We ran hybrid DFT (HSE06) on KCaI3 (Cmcm, No. 63) and found that its calculated Eg is 4.71 eV.

We ran r2SCAN+rVV10 on WTaS3Se (P3m1, No. 156) and found that its density ρ is 7.720 g/cc, its mean nearest-neighbor separation is 2.461 Å, its cell length a is 3.323 Å, its unit-cell edge length c is 12.14 Å and its average of the 6 shortest interatomic distances from the W site is 2.487 Å.

When GeClI (Pnma, No. 62) (on the lattice of SnClI) is calculated with SCAN0, the calculated Eg is 3.78 eV.

We ran hybrid DFT (HSE06) on Zr2TaNbO8F2 (P2) (+2.25% biaxial strain in the (001) plane) and found that its distance from zirconium to the furthest atom in its first coordination sphere is 2.372 Å and its relative change in the (001) interplanar spacing is -1.599 %.

When Sc3Li2Zn (P4/mmm) is calculated with MACE-MPA-0 (machine-learned potential) (remark: without LO-TO splitting), the highest Γ-point phonon frequency is 325 cm^-1.

We ran DFT-PBEsol on In2PbBr2I2 (C2/m, No. 12) (+2.4% biaxial strain in the (100) plane, other dimensions held) (remark: without LO-TO splitting) and found that its highest Γ-point phonon frequency is 110 cm^-1.

When Lu2AlGaN4 (C2/m, No. 12) (on the lattice of Sc2AlGaN4) is calculated with DFT-PBEsol, the lowest optical-branch frequency at the BZ center (negative for an imaginary mode) is 123.5 cm^-1.

We ran DFT-PBEsol on Mg3Zn4S7 (R3m, No. 160) and found that its lowest optical-branch frequency at the BZ center (negative for an imaginary mode) is 35.12 cm^-1, its average electronic part of the relative permittivity is 5.202, its mean κ_lat (T = 300 K) is 14.73 W/(m K), its lattice thermal conductivity perpendicular to the c axis at room temperature is 16.62 W/(m K), its average κL at room temperature (isotopically pure) is 15.42 W/(m K) and its static refractive index n(0) averaged over directions is 2.281.

We ran PET-MAD-S 1.6 (machine-learned potential) on Mg6Pd2Zn (P-3m1, No. 164) and found that its lowest optical-branch frequency at the BZ center (negative for an imaginary mode) is 37.70 cm^-1.

We ran hybrid DFT (HSE06) on Hf5Cd (P4/mmm, No. 123) and found that its D(E) averaged from about 0.2 eV below to about 0.2 eV above EF is 0.801 states/eV per atom, its arithmetic mean of the Voigt and Reuss shear moduli is 62.17 GPa, its Young's modulus (Voigt–Reuss–Hill average) is 155.0 GPa, its stiffness matrix element C11 is 197.8 GPa, its stiffness matrix element C12 is 29.81 GPa and its stiffness matrix element C13 is 80.44 GPa.

When ordered PtSe1.2Te0.8 (P3m1, No. 156) (at 2 GPa) is calculated with optB86b-vdW, the D(E) averaged from about 0.4 eV below to about 0.4 eV above EF is 0.335 states/eV per atom.

Experimentally, unstrained CdSe (P63mc) has a volume of 28.05 Å³/atom (diffraction). We ran PBEsol+D3(BJ) on zinc-blende CdSe (F-43m) (-1.2% biaxial strain in the (110) plane) and found that its cell volume per atom is 26.9 Å3/atom.

We ran hybrid DFT (HSE06) on Cs2TiF6 (P-3m1, No. 164) and found that its calculated Eg (direct) is 7.204 eV.

We ran vdW-DF-cx on NbVN (P31m, No. 157) and found that its D(E) averaged from about 0.2 eV below to about 0.2 eV above EF is 0.460 states/eV per atom.

We ran DFT (LDA) on LiLu2NbO6 (R3) (remark: doubtful: it includes the strain energy of another functional's geometry) and found that its E_f is -3.40 eV/atom.

Measurements on CdS (P63mc) at ambient pressure find a band gap of 2.4 eV (bulk). When wurtzite CdS (P63mc, No. 186) (at 6 GPa) is calculated with DD-r2SCANH, the calculated Eg is 2.79 eV.